Simulation summary

ordered ZrTa0.5Nb0.5S2Se2, two-dimensional (2D) nanosheet, under an in-plane biaxial strain of +1.5% by rev-vdW-DF2 (remark: doubtful) => electronic density of states near the Fermi level (within about 0.2 eV) 0.549 states/eV per atom
SnHfSe3Te in Cm, no. 8 by PBE+D3(BJ) => minimum first-shell coordination distance d_min of Hf 2.653 angstrom, largest Hf–ligand distance in the first coordination shell 2.963 angstrom
ZnCdMgSe3 in P3m1, no. 156 by PBEsol => directionally averaged hole effective mass (harmonic mean) 0.276 m_0, shear modulus (VRH average) 17.66 GPa, modulus of elasticity (Hill average) 47.72 GPa, elastic constant C11 80.58 GPa, elastic constant C12 39.59 GPa
GeFe2O4 in I-42m by PET-OMat-S (machine-learned potential) (remark: not the ground state; doubtful: it relaxed to a cell whose proportions differ from the given one's by over 8%; without LO-TO splitting) => maximum zone-center phonon frequency (no LO-TO splitting) 689 cm^-1 [observed: GeFe2O4 (Fd-3m): highest zone-centre phonon = 756 cm⁻¹ (Raman)]
SnTiCs4Cl12 in P4/mmm, no. 123 by PBEsol => computed minimum direct energy gap 2.317 eV
wurtzite zinc sulfide in P63mc, no. 186, initially wurtzite by PBE => formation energy from the elements -0.8 eV atom⁻¹ [observed: ZnS (phase not stated): formation enthalpy = -205.6 kJ/mol, or -1.065 eV/atom (298 K)]
MoS2 (molybdenum disulfide), two-dimensional (2D) nanosheet, under an in-plane biaxial strain of +0.5% by REBO (force field) => energy relative to the unstrained structure 0.897 meV atom⁻¹, average in-plane stress (tensile positive) 0.983 N/m
AlGa2N3 in P3m1, no. 156 by GW (G0W0@PBE) => computed band gap 3.6 eV [observed: AlGa2N3 (alloy, P63mc): band gap = 4.09 eV (film, photoluminescence peak)]